First-principles data

1. Ga2N4ScY (C2/m): r2SCAN crystallographic density Dx 5.941 g/cc, mean nearest-neighbor separation 2.134 Å, unit-cell parameter a 10.16 Å, lattice constant b 3.126 Å, c lattice constant 5.833 Å, cell angle beta (conventional cell) 96.42 deg
2. Sr2NbO4 (I4/mmm), +1% uniaxial strain along [110]: MACE-MPA-0 (machine-learned potential) strain energy Es 0.492 meV atom⁻¹, uniaxial stress (tension positive) 1.047 GPa
3. Al3V2Zn3 (C222): r2SCAN net magnetization 0.38 μB/atom
4. ZrAuGe2 (P4/nmm): rev-vdW-DF2 ΔHf -0.44 eV/atom
5. S5SeSn2Zr (Cm): rVV10 ΔHf -0.80 eV/atom
6. B2 YZn: LDA elastic stiffness constant C44 48.11 GPa, VRH Poisson's ratio 0.290, longitudinal acoustic velocity (polycrystalline average) 4.423 km/s, transverse wave speed cT in a polycrystalline solid 2.405 km/s, elastic Debye temperature θD 289.9 K [lab value: C44 47.3 GPa (single crystal, single-crystal measurement), Debye temperature 307 K (from the elastic constants, on a single crystal)]
7. LuBiO4 (C2/c), on the lattice of ScBiO4: r2SCAN (remark: without LO-TO splitting) highest Γ-point phonon frequency 692 cm⁻¹
8. ordered CaAuP0.5As0.5 (P3m1), under 4 GPa: MACE-MPA-0 (machine-learned potential) (remark: doubtful; without LO-TO splitting) highest Γ-point phonon frequency 229 cm⁻¹
9. CaLaO6Zr2 (R32), in the CaLaTi2O6 lattice: r2SCAN mean nearest-neighbor separation 2.058 Å, mean Zr-site bond distance (CN = 6) 2.015 Å
10. Br4Cl2InRbSn (C2), (001) biaxial strain, ε∥ = -2.4%, ε⊥ = 0: r2SCAN (remark: without LO-TO splitting) highest Γ-point phonon frequency 245 cm⁻¹
11. CrB-type yttrium monosilicide, -1.5% axial strain in the [010] direction: optPBE-vdW V/N 21.6 Å³ per atom
12. strontium bromoiodide (Pnma): r2SCAN ω_max(Γ) of the simulation cell 134.6 cm⁻¹